DFT results

Crystal  Symmetry  System  Method  Remark  Result  measured
aluminium sulfide  C2/m  -  PET-OMat-S (machine-learned potential)  -  softest optical mode frequency at q = 0 (negative if unstable) 81.22 cm^-1  -
In4Sb3Bi  Amm2  -  DFT-PBEsol  -  average volume per atom 35.5 Å^3/atom  -
Cu3SnTe4  I-42m  -  DFT (r2SCAN)  -  average volume per atom 27.6 Å^3/atom  -
CsCdTlCl6  P312  -  DFT-PBEsol  doubtful  reciprocal of the direction-averaged inverse hole effective mass 7.315 mₑ  -
CaCuGe  P4/nmm  -  hybrid DFT (HSE06)  -  softest optical mode frequency at q = 0 (negative if unstable) 79.51 cm^-1  -
Ti3SnC  Pm-3m  -  SG4  -  calculated bandgap 0.00 eV  -
Ca2Cu2PAs  P-6m2  +0.8% uniaxial strain along [1-100]  DFT-PBEsol  -  average volume per atom 18.7 Å^3/atom  -
GeFBr  C2/m  -  DD-RSH-CAM  -  calculated bandgap 4.60 eV  -
LuYTl2Te3S  Pm  lattice fixed to that of LaYTl2Te3S  RS-DDH  -  calculated min. direct gap 1.958 eV  -
MgHg5ZnTe7  R3m  -  DFT (r2SCAN)  doubtful: two programs disagree under PBEsol  c 78.67 Å  -
anti-CdI2-type tantalum hemicarbide  -  strained +3.6% in shear between [11-20] and [1-100]  hybrid DFT (HSE06)  -  calculated bandgap 0.00 eV  unstrained Ta2C (P-3m1): band gap 0 eV (a metal, no gap)
Ti3Mo2Zn  Cmmm  -  DFT-PBEsol  -  density of states within about 0.2 eV of the Fermi energy 0.882 states/eV per atom; shear modulus (VRH average) 60.44 GPa; isotropic Young's modulus in the Voigt–Reuss–Hill (VRH) scheme 161.2 GPa; direction-averaged Drude plasma frequency 4.895 eV; direction-averaged ρλ 8.680 10⁻¹⁶ Ω m²; Poisson's ratio (Hill) 0.333  -
Ti2MnFePt4  Cmmm  -  DFT (LDA)  doubtful: it includes the strain energy of another functional's geometry  E_form -0.63 eV atom⁻¹  -
CV2  P-3m1  -  DFT (r2SCAN)  -  average volume per atom 10.8 Å^3/atom  CV2 (Pbcn): volume 10.99 Å³/atom (diffraction)
Cu4Zn2SiGeSe5S3  P1  -  TM  doubtful: it includes the strain energy of another functional's geometry  E_form -0.36 eV atom⁻¹  -
Zr2N  R-3m  -  hybrid DFT (HSE06)  -  density of states within about 0.2 eV of the Fermi energy 0.569 states/eV per atom; mean Fermi speed 5.002 10⁵ m/s  -
rubidium aluminate  I-42d  -  hybrid DFT (HSE06)  -  a 5.609 Å; c 7.914 Å; ρ_calc 3.854 g/cm^3; average nearest-neighbor distance 2.061 Å  -
Sn3Te2Se  R32  -  optB88-vdW  -  E_form -0.22 eV atom⁻¹  -
Ba2Sr4ZrO8  I4/mmm  -  DFT-PBEsol  -  electron effective mass m* 0.64 mₑ  -
Hf2ZrS2Se4  C2/m  (001) plane strained biaxially by -3%  rVV10  without LO-TO splitting  ω_max(Γ) 304 cm^-1  -
B4N3As  P3m1  (0001) plane strained biaxially by -1.2%  DFT (r2SCAN)  doubtful: two programs disagree under PBEsol  mean in-plane stress σ∥ (positive = tensile) -8.528 GPa  -
LaAu4  I4/mmm  -  MS-B86bl  -  calculated bandgap 0.00 eV  -
ordered VS0.5Se0.5Te  P3m1  -  rVV10  -  K0 33 GPa  -
Ta2NbOs3Rh6  C2/m  -  vdW-DF  -  calculated bandgap 0.00 eV  -